First-principles data

Compound & Space group & Case & Theory & Remark & Magnetization M [μB/atom] & lab value \\
\hline
NiFeSe2 & #115 & - & LDA & not the ground state & 0.19 & - \\
MgMn6Ga6 & P6/mmm & - & LDA & doubtful & 0.48 & - \\
BaEu2WO6 & R-3 & - & PBE+U & - & 1.40 & - \\
crednerite CuMnO2 & - & under +1.8% shear between [001] and [010] & HSE06 & not the ground state & 1.00 & - \\
Nd2NiO4 & #139 & - & HSE06 & - & 0.86 & - \\
RbCoW2O8 & C2/m & - & PBE+U & - & 0.33 & - \\
FeRh2Pd & #99 & - & TPSS & - & 0.72 & - \\
CdMnTe2 & #8 & under +0.75% shear between [100] and [010] & vdW-DF2 & - & 0.00 & - \\
Mn3IrN & #115 & - & GGA-PBEsol & - & 0.00 & - \\
Fe2PdNi & #156 & at p = 15 GPa & GGA-PBEsol & doubtful: a reported test of magnetic order or of stability may not show what is said of it & 0.28 & - \\
CuCrGeO4 & #180 & - & PBE+U & - & 0.43 & - \\
Mg2CrIr5B2 & #127 & - & GGA-PBE & - & 0.00 & - \\
MnCl2 & C2/m & -3% biaxial strain in the (001) plane, other dimensions held & HSE06 & - & 0.00 & - \\
NbCo & Pm-3m & - & LDA & - & 0.00 & - \\
CoAg2Cu & #160 & -3% uniaxial strain parallel to [0001] & GGA-PBEsol & - & 0.43 & - \\
Li2MoNi3O8 & #186 & - & PBE+U & - & 0.29 & - \\
Fe2CoNi & #123 & +0.5% (001) biaxial strain & r²SCAN & - & 2.20 & - \\
HfVS4 & #119 & at p = 5 GPa & GGA-PBEsol & - & 0.06 & - \\
CrNiAs & #189 & under +4.5% shear between [11-20] and [1-100] & GGA-PBE & - & 0.93 & unstrained CrNiAs (P-62m): saturation moment per atom 0.3713 μB (powder, 4.2 K, SQUID magnetometry) \\
NaVNbO4 & #5 & - & PBE+U & - & 0.21 & - \\
MnSe & P63/mmc & +0.5% uniaxial strain along [0001] & r²SCAN & - & 0.00 & - \\
CrGaS2Cl2 & - & freestanding sheet, lattice fixed to that of CrGaS2Br2 & PBEsol+U & - & 0.50 & - \\
B2 TiCu & Pm-3m & - & LDA & - & 0.21 & - \\
LaFeNi4 & P-6m2 & +2.4% biaxial strain in the (11-20) plane & r²SCAN & - & 0.69 & - \\
FeGeSi & Ima2 & spins alternating (100) planes & GGA-PBEsol & - & 0.00 & - \\
Mn2FeNi3 & #47 & - & GGA-PBEsol & - & 1.07 & - \\
HfWTi2O8 & #47 & +0.8% (001) biaxial strain & GGA-PBEsol & doubtful & 0.08 & - \\
half-Heusler ErNiSb & - & -2.25% biaxial (001) strain at constant perpendicular cell length & LDA & - & 0.93 & - \\
NiI2 & - & freestanding sheet & GGA-PBE & - & 0.67 & - \\
YCrO3 & #221 & lattice fixed to that of YTiO3 & r²SCAN & - & 0.60 & - \\
Co3Au & #221 & - & GGA-PBEsol & - & 1.32 & - \\
Fe3Pb & #225 & - & GGA-PBE & - & 1.74 & - \\